{"formula": "NbV", "sg": "Pm-3m", "xc": "revPBE", "volume [Å³/atom]": 16}
{"formula": "TiIr3", "sg": "I4/mmm", "experiment": "TiIr3 (Pm-3m): volume = 14.21 Å³/atom (diffraction)", "xc": "PBEsol", "volume [Å³/atom]": 14}
{"formula": "CuAu-ordered GaAs0.5P0.5", "xc": "LDA", "volume [Å³/atom]": 21}
{"formula": "ordered Ta0.5Nb0.5", "sg": "Pm-3m", "xc": "PBE", "volume [Å³/atom]": 18}
{"formula": "Ti2CN", "sg": "P4/mmm", "case": "1 + 1 superlattice", "xc": "GFN1-xTB (tight binding)", "volume [Å³/atom]": 10}
{"formula": "alpha-Ga2O3", "sg": "R-3c", "experiment": "Ga2O3 (C2/m): volume = 10.44 Å³/atom (273 K, diffraction)", "xc": "PET-OMAD-S (machine-learned potential)", "volume [Å³/atom]": 10}
{"formula": "ordered TlBiTe0.5Se1.5", "sg": "Cm", "xc": "PET-OMAD-S (machine-learned potential)", "volume [Å³/atom]": 30}
{"formula": "AlB2-type HfB2", "sg": "P6/mmm", "experiment": "volume = 9.90 Å³/atom (diffraction)", "xc": "PBE", "volume [Å³/atom]": 10}